Computed values

Q: What does PBE give for NiFeB2 (Pmn21, #31)?
A: The formation energy per atom is -0.33 eV atom⁻¹.

Q: What does r2SCAN give for a two-dimensional crystal of ordered In0.5Ga0.5Te0.25Se0.75?
A: The formation energy per atom is -0.59 eV atom⁻¹.

Task: estimate the SevenNet-0 (machine-learned potential) result for Ca4Bi2O (I4/mmm).
Answer: formation energy per atom -1.53 eV atom⁻¹

Task: estimate the SCAN result for ordered Ta0.5Nb0.5P (Pc, #7) (remark: doubtful: it includes the strain energy of another functional's geometry).
Answer: formation energy per atom -0.99 eV atom⁻¹

Q: What does revPBE give for LuAg2B6 (Cmmm, #65) (remark: doubtful: it includes the strain energy of another functional's geometry)?
A: The formation energy per atom is 0.11 eV atom⁻¹.

Task: estimate the r2SCAN+rVV10 result for Ti4CN3 (Pm-3m, #221).
Answer: formation energy per atom -1.82 eV atom⁻¹

Task: estimate the PET-OMAD-S (machine-learned potential) result for Sn2PbSi3Ge6 (Cm).
Answer: formation energy per atom 0.11 eV atom⁻¹

Q: What does PET-OMat-S (machine-learned potential) give for ordered W0.5Mo0.5GeSi (C2/m, #12)?
A: The formation energy per atom is -0.18 eV atom⁻¹.

Task: estimate the LDA result for GaSc3O6 (R-3, #148) (remark: doubtful: it includes the strain energy of another functional's geometry).
Answer: formation energy per atom -3.38 eV atom⁻¹

Task: estimate the PBEsol result for ordered In0.5Ga0.5AlO3 (Cm, #8) (remark: doubtful: it includes the strain energy of another functional's geometry).
Answer: formation energy per atom -2.38 eV atom⁻¹

Q: What does r2SCAN+D3(BJ) give for a two-dimensional crystal of antimony(III) selenide (Sb2Se3) (Pnma, #62) (1 ML) (remark: doubtful: it includes the strain energy of another functional's geometry)?
A: The formation energy per atom is -0.17 eV atom⁻¹.

Q: What does SevenNet-0 (machine-learned potential) give for Cu5Ni (C2/m, #12)?
A: The formation energy per atom is 0.02 eV atom⁻¹.

Task: estimate the LDA result for Ga7AsSb6 (R3m) (remark: doubtful: it includes the strain energy of another functional's geometry).
Answer: formation energy per atom -0.16 eV atom⁻¹

Q: What does LDA give for VWS2Te2 (P-6m2, #187) (remark: doubtful: it includes the strain energy of another functional's geometry)?
A: The formation energy per atom is -0.57 eV atom⁻¹.

Q: What does PBEsol give for Ti3Hf3O (Cm, #8) (remark: doubtful: it includes the strain energy of another functional's geometry)?
A: The formation energy per atom is -0.80 eV atom⁻¹.

Task: estimate the MS2 result for ordered K0.5Li0.5Ta0.5Nb0.5O3 (F-43m, #216) (remark: doubtful: it includes the strain energy of another functional's geometry).
Answer: formation energy per atom -2.56 eV atom⁻¹

Task: estimate the PBE result for LiNbO3-type magnesium metatitanate (remark: doubtful: it includes the strain energy of another functional's geometry).
Answer: formation energy per atom -2.91 eV atom⁻¹
Experimentally, MgTiO3 (R-3) has a formation enthalpy of -1570 kJ/mol, or -3.26 eV/atom (298 K, Kubaschewski's thermochemical tables).

Q: What does PBE+D3(BJ) give for Bi4Se3S3 (P2/m)?
A: The formation energy per atom is -0.43 eV atom⁻¹.

Q: What does r2SCAN give for Cd3TeSSe (Cm, #8)?
A: The formation energy per atom is -0.70 eV atom⁻¹.

Q: What does r2SCAN+rVV10 give for ilmenite-type magnesium metastannate (R-3, #148) (remark: doubtful: it includes the strain energy of another functional's geometry)?
A: The formation energy per atom is -2.46 eV atom⁻¹.

Q: What does LDA give for RuPbO4 (P-421m, #113) (remark: doubtful: it includes the strain energy of another functional's geometry)?
A: The formation energy per atom is -1.27 eV atom⁻¹.

Q: What does PBEsol give for Ta2Nb3N5 (Amm2) (remark: doubtful: it includes the strain energy of another functional's geometry)?
A: The formation energy per atom is -1.37 eV atom⁻¹.

Task: estimate the PET-MAD-S 1.6 (machine-learned potential) result for ordered Hf0.5Ti0.5Si (Pmc21, #26).
Answer: formation energy per atom -0.80 eV atom⁻¹

Task: estimate the SevenNet-0 (machine-learned potential) result for In2AlP2As (P3m1).
Answer: formation energy per atom -0.33 eV atom⁻¹

Q: What does LDA give for Al2In3Y3N8 (Cm, #8)?
A: The formation energy per atom is -1.06 eV atom⁻¹.

Task: estimate the PBE result for tetra-auricupride (CuAu).
Answer: formation energy per atom -0.06 eV atom⁻¹
When it is measured, the formation enthalpy is -18 kJ/mol (at 320 K, by liquid tin solution calorimetry).

Q: What does PBE give for NaSb (P21/c)?
A: The formation energy per atom is -0.33 eV atom⁻¹.
Experiment gives it a formation enthalpy of -64 kJ/mol (298 K, thermochemical tables).

Task: estimate the PBE result for Ni2FeCo3P4 (Pm, #6).
Answer: formation energy per atom -0.51 eV atom⁻¹

Q: What does PBEsol give for Pd2GeSi (P4/mmm) (remark: doubtful: it includes the strain energy of another functional's geometry)?
A: The formation energy per atom is -0.36 eV atom⁻¹.

Q: What does SevenNet-l3i5 (machine-learned potential) give for c-boron monoarsenide?
A: The formation energy per atom is -0.03 eV atom⁻¹.

Task: estimate the r2SCAN result for γ-TaNO (remark: doubtful: it includes the strain energy of another functional's geometry).
Answer: formation energy per atom -2.16 eV atom⁻¹

Task: estimate the rVV10 result for ordered Si0.5Ge0.5 (Pmm2, #25) (remark: doubtful: it includes the strain energy of another functional's geometry).
Answer: formation energy per atom 0.04 eV atom⁻¹